First-principles data

Calculations on Na4TeO5 in #2 with r²SCAN yield a cell volume per atom of 12.1 Å³ per atom. Experiment gives it a volume of 11.88 Å³/atom (diffraction).